DFT results

r2SCAN+D3(BJ) predicts that Ga2Ge4O11 (P-1) has an average electron effective mass of 0.38 m_e.

As measured, NaSi2N3 (Cmc21) has a volume of 10.59 Å³/atom (293 K, diffraction). DFT (PBEsol) predicts that NaSi2N3 (Cmc21) has a volume of 11 A^3/atom.

DFT (PBEsol) gives potassium hexahydridoplatinate(IV) (Fm-3m) a B0 of 18 GPa.

GFN1-xTB (tight binding) predicts that ordered Sn0.0625Ge0.0625Si0.875 (P-4m2) has a volume of 23 A^3/atom.

DFT-LDA predicts that Fe3Pt2Ni5 (C2/m) (+4.5% biaxial strain parallel to (001)) has a DOS within ~0.2 eV of EF of 1.264 states/eV per atom, a spin polarization near the Fermi level of -67.32 % and a largest on-site spin moment of 2.892 Bohr magnetons.

Experiment gives unstrained BaTiO3 (P4mm) an electronic permittivity of 5.76 (approximate, square of visible refractive index 2.4) and a refractive index of 2.4 (average). Experiment gives unstrained BaTiO3 (tetragonal, P4mm) a size of the birefringence of 0.055 (single crystal, at 589 nm, 298 K, optically negative, nc < na). DFT-LDA gives rhombohedral barium titanium oxide (+1.5% biaxial strain parallel to (0001)) a direction-averaged optical dielectric constant of 5.421, an orientationally averaged refractive index in the long-wavelength limit of 2.328 and a birefringence (ne − no) of -0.176.

HSE06@PBE gives PbLa2ZrO6 (P21/c) a theoretical lowest direct band-gap energy E_dir of 1.947 eV.

PBE+D3(BJ) predicts that PbSiP2 (P3m1) (+1.6% (0001) biaxial strain, out-of-plane dimension fixed) has a theoretical lowest direct band-gap energy E_dir of 0.682 eV.